Calculated properties

| Formula | Space group | Case | Method | Remark | Result | expt. |
|---|---|---|---|---|---|---|
| SrNiYTaO6 | F-43m | - | PBEsol | doubtful | hole effective mass (harmonic mean over directions) 0.755 m₀ | - |
| Sn2VSe5S | Cm, No. 8 | - | HSEsol | - | largest local magnetic moment (spin contribution) 1.425 μ_B | - |
| Cs2Ca2H2Cl3F | C2/m, No. 12 | - | DD-r²SCANH | - | theoretical band gap 6.59 eV | - |
| β-tungsten monoboride | - | (001) plane strained biaxially by -1.2% | r2SCAN | - | density of states within about 0.2 eV of the Fermi energy 0.356 states/eV per atom; mean Fermi velocity ⟨vF⟩ 7.109 10⁵ m/s; strain energy 5.900 meV per atom; avg. in-plane stress (+ = tension) -8.029 GPa | - |
| WInO4 | P-3m1, No. 164 | (10-10) plane strained biaxially by -2% | HSE06 | - | theoretical band gap 4.84 eV | - |
| hexagonal zirconium monoxide | - | - | WC | - | theoretical band gap 0.00 eV | - |
| Cu2HgPbSe2Te2 | C2 | -1% uniaxial strain along [001] | PET-MAD-S 1.6 (machine-learned potential) | - | strain energy 0.225 meV per atom; uniaxial stress (tension positive) -0.257 GPa | - |
| Ag3POTe3 | Cm, No. 8 | - | SCAN | doubtful: it includes the strain energy of another functional's geometry | formation enthalpy -0.25 eV atom⁻¹ | - |
| Sc3WN4 | P2/c, No. 13 | - | PET-OMat-S (machine-learned potential) | without LO-TO splitting | ω_max(Γ) 605 cm-1 | - |
| Y4Au3Sb | I4/mmm | on the lattice of Ca4Au3Sb | HSE06 | - | theoretical band gap 0.00 eV | - |
| NbAg7 | Fm-3m | - | LDA | doubtful: it includes the strain energy of another functional's geometry | formation enthalpy 0.33 eV atom⁻¹ | - |
| Ca3Mg2Cu2P4 | P-3m1, No. 164 | - | r2SCAN | - | CBM effective mass 0.54 m₀ | - |
| ScAg3As2O8 | C2/m | +0.8% biaxial strain in the (100) plane | MACE-MPA-0 (machine-learned potential) | - | atomic volume 14.3 A^3/atom | - |
| Hf3ZrO8 | R-3m, No. 166 | external pressure of 5 GPa | r2SCAN | - | hole effective mass (harmonic mean over directions) 0.710 m₀ | - |
| silver orthoarsenate | P-43n, No. 218 | - | HSE06 | doubtful | theoretical band gap 1.20 eV | band gap 1.6 eV (powder) |
| InAu2Sb | P21/m, No. 11 | - | PET-OMat-S (machine-learned potential) | - | K0 71 GPa | - |